YRuSi (yttrium ruthenium silicide) [P4/nmm], lattice fixed to that of YFeSi by HSE06 (remark: without LO-TO splitting) → highest-frequency Γ mode without LO–TO splitting 405 cm⁻¹
1T-HfS2 [P-3m1], +4.5% shear strain between [1-100] and [11-20] by r²SCAN+D3(BJ) (remark: without LO-TO splitting) → highest-frequency Γ mode without LO–TO splitting 337 cm⁻¹ [observed: unstrained HfS2 (P-3m1): highest zone-centre phonon = 336 cm⁻¹ (single crystal, Raman scattering)]
AuCuSi (gold copper silicide) [F-43m] by PBEsol (remark: without LO-TO splitting) → highest-frequency Γ mode without LO–TO splitting 292 cm⁻¹
Fe6Al3VSi2 [Cmmm] by r²SCAN (remark: without LO-TO splitting) → highest-frequency Γ mode without LO–TO splitting 410 cm⁻¹
Ag2CdSnTe4 [I-42m] by PET-OMAD-S+D3(BJ) (machine-learned potential) (remark: without LO-TO splitting) → highest-frequency Γ mode without LO–TO splitting 189 cm⁻¹
α-Bi2SeO5 [Aem2], -0.8% uniaxial strain along [001] by MACE-MPA-0+D3(BJ) (machine-learned potential) (remark: without LO-TO splitting) → highest-frequency Γ mode without LO–TO splitting 777 cm⁻¹
Pt2 S1 Se1 [P-4m2], uniaxial [110] strain of -1% by HSE06 (remark: without LO-TO splitting) → highest-frequency Γ mode without LO–TO splitting 438 cm⁻¹
Cs₂YbCl₄ (cesium ytterbium chloride) [I4/mmm], (001) in-plane biaxial strain of +1.5% by PBEsol (remark: without LO-TO splitting) → highest-frequency Γ mode without LO–TO splitting 227 cm⁻¹